{"compound": "Hg2AsF", "space_group": "R3m, #160", "method": "PET-MAD-S 1.6 (machine-learned potential)", "remark": "without LO-TO splitting", "highest-frequency Γ mode without LO–TO splitting [1/cm]": 213}
{"compound": "WZrS4", "space_group": "I-4, #82", "method": "MACE-MPA-0 (machine-learned potential)", "remark": "without LO-TO splitting", "highest-frequency Γ mode without LO–TO splitting [1/cm]": 376}
{"compound": "GaAl2Sb3", "space_group": "Imm2, #44", "method": "PET-OMat-S (machine-learned potential)", "remark": "without LO-TO splitting", "highest-frequency Γ mode without LO–TO splitting [1/cm]": 306}
{"compound": "TiNbAl6", "space_group": "Cmmm", "method": "PET-MAD-S 1.6 (machine-learned potential)", "remark": "without LO-TO splitting", "highest-frequency Γ mode without LO–TO splitting [1/cm]": 365}
{"compound": "TaCo2Al", "space_group": "P4/mmm", "method": "PBE", "remark": "without LO-TO splitting", "highest-frequency Γ mode without LO–TO splitting [1/cm]": 335}
{"compound": "AlIn3P4", "space_group": "P-43m", "system": "+2% uniaxial strain along [110]", "method": "r2SCAN", "remark": "without LO-TO splitting", "highest-frequency Γ mode without LO–TO splitting [1/cm]": 394}
{"compound": "ordered Sn0.5Ge0.25Si0.25", "space_group": "Pmm2, #25", "system": "under biaxial strain of +1% in the (001) plane", "method": "PBE", "remark": "without LO-TO splitting", "highest-frequency Γ mode without LO–TO splitting [1/cm]": 323}
{"compound": "Li2NbBiO6", "space_group": "R-3, #148", "system": "under biaxial strain of -2% in the (11-20) plane", "method": "PET-MAD-S 1.6 (machine-learned potential)", "remark": "without LO-TO splitting", "highest-frequency Γ mode without LO–TO splitting [1/cm]": 815}
{"compound": "ordered CdS0.5Se0.5", "space_group": "P-4m2, #115", "system": "under biaxial strain of +4.5% in the (001) plane", "method": "Stillinger-Weber (force field)", "remark": "without LO-TO splitting", "highest-frequency Γ mode without LO–TO splitting [1/cm]": 359}
{"compound": "coesite (SiO2)", "space_group": "C2/c", "system": "-1.5% biaxial strain in the (001) plane", "method": "PBEsol", "remark": "without LO-TO splitting", "highest-frequency Γ mode without LO–TO splitting [1/cm]": 1227, "expt.": "unstrained SiO2 (P42/mnm): highest zone-centre phonon 966.2 cm⁻¹ (Raman)"}
{"compound": "BaAl2SnO6", "space_group": "P4/mmm, #123", "method": "MACE-MPA-0 (machine-learned potential)", "remark": "without LO-TO splitting", "highest-frequency Γ mode without LO–TO splitting [1/cm]": 742}
{"compound": "CaAuAs", "space_group": "P63/mmc, #194", "system": "under biaxial strain of +2% in the (10-10) plane, other dimensions fixed", "method": "vdW-DF-cx", "remark": "without LO-TO splitting", "highest-frequency Γ mode without LO–TO splitting [1/cm]": 215}
{"compound": "ordered Cd0.5Zn0.5H2", "space_group": "Cmmm, #65", "method": "SevenNet-l3i5 (machine-learned potential)", "remark": "without LO-TO splitting", "highest-frequency Γ mode without LO–TO splitting [1/cm]": 1311}
{"compound": "Ti2NbN3", "space_group": "Immm", "method": "MACE-MPA-0 (machine-learned potential)", "remark": "without LO-TO splitting", "highest-frequency Γ mode without LO–TO splitting [1/cm]": 522}
{"compound": "Mn2PdAu", "space_group": "Fm-3m, #225", "method": "LDA", "remark": "not the ground state; without LO-TO splitting", "highest-frequency Γ mode without LO–TO splitting [1/cm]": 203}
{"compound": "zinc-blende AlP", "method": "GFN1-xTB (tight binding)", "remark": "without LO-TO splitting", "highest-frequency Γ mode without LO–TO splitting [1/cm]": 369, "expt.": "zone-centre TO phonon 439.4 cm⁻¹ (zincblende, single crystal)"}
{"compound": "ZrSe2", "system": "sheet, +6% uniaxial strain in its plane, at right angles to a shortest lattice vector, other dimensions held", "method": "GFN1-xTB (tight binding)", "remark": "without LO-TO splitting", "highest-frequency Γ mode without LO–TO splitting [1/cm]": 191}
{"compound": "SrCa2CO", "space_group": "P3m1, #156", "method": "SevenNet-l3i5 (machine-learned potential)", "remark": "without LO-TO splitting", "highest-frequency Γ mode without LO–TO splitting [1/cm]": 341}
{"compound": "TiZrO4", "space_group": "Cmmm", "system": "on the lattice of HfZrO4", "method": "r2SCAN", "remark": "without LO-TO splitting", "highest-frequency Γ mode without LO–TO splitting [1/cm]": 709, "expt.": "unstrained TiZrO4 (alloy, Pbcn): highest zone-centre phonon 799 cm⁻¹ (Raman spectroscopy)"}
{"compound": "Hf2VCN2", "space_group": "P3m1", "method": "PET-OMAD-S (machine-learned potential)", "remark": "without LO-TO splitting", "highest-frequency Γ mode without LO–TO splitting [1/cm]": 642}
{"compound": "Cu3PS2Se2", "space_group": "C2, #5", "system": "[100], [010] shear strain component = +2.25%", "method": "PET-OMat-S (machine-learned potential)", "remark": "without LO-TO splitting", "highest-frequency Γ mode without LO–TO splitting [1/cm]": 413}
{"compound": "rock-salt NaF", "method": "PBEsol", "remark": "without LO-TO splitting", "highest-frequency Γ mode without LO–TO splitting [1/cm]": 240, "expt.": "highest zone-centre phonon 250.5 cm⁻¹"}
{"compound": "AlNbC2", "space_group": "P3m1, #156", "method": "PET-OMat-S (machine-learned potential)", "remark": "without LO-TO splitting", "highest-frequency Γ mode without LO–TO splitting [1/cm]": 730}
{"compound": "gamma TiAl", "system": "in the TiGa lattice", "method": "PET-OMAD-S (machine-learned potential)", "remark": "without LO-TO splitting", "highest-frequency Γ mode without LO–TO splitting [1/cm]": 339}
{"compound": "α-Co", "space_group": "P63/mmc, #194", "method": "revPBE", "remark": "without LO-TO splitting", "highest-frequency Γ mode without LO–TO splitting [1/cm]": 241}
{"compound": "alpha-Ga", "system": "at 8 GPa", "method": "LDA", "remark": "without LO-TO splitting", "highest-frequency Γ mode without LO–TO splitting [1/cm]": 288, "expt.": "Ga (Cmce) at ambient pressure: highest zone-centre phonon 246 cm⁻¹ (Raman scattering)"}
{"compound": "CdGeTi2O6", "space_group": "R3, #146", "method": "r2SCAN", "remark": "without LO-TO splitting", "highest-frequency Γ mode without LO–TO splitting [1/cm]": 699}
{"compound": "Cs2RbPb3I9", "space_group": "P-3m1", "method": "PET-OMAD-S (machine-learned potential)", "remark": "without LO-TO splitting", "highest-frequency Γ mode without LO–TO splitting [1/cm]": 125}
{"compound": "InVSe4", "space_group": "P21/c, #14", "method": "MACE-MPA-0 (machine-learned potential)", "remark": "without LO-TO splitting", "highest-frequency Γ mode without LO–TO splitting [1/cm]": 199}
{"compound": "AgSb2Au", "space_group": "Cmmm, #65", "method": "LDA", "remark": "without LO-TO splitting", "highest-frequency Γ mode without LO–TO splitting [1/cm]": 128}
{"compound": "GeSe", "system": "two-dimensional crystal, in-plane εxx = εyy = +2%", "method": "PBEsol", "remark": "without LO-TO splitting", "highest-frequency Γ mode without LO–TO splitting [1/cm]": 243}
{"compound": "3R-MoS2", "method": "GFN1-xTB (tight binding)", "remark": "doubtful: it relaxed to a cell whose proportions differ from the given one's by over 8%; without LO-TO splitting", "highest-frequency Γ mode without LO–TO splitting [1/cm]": 403, "expt.": "MoS2 (P63/mmc): highest zone-centre phonon 470 cm⁻¹ (300 K, infrared reflectivity)"}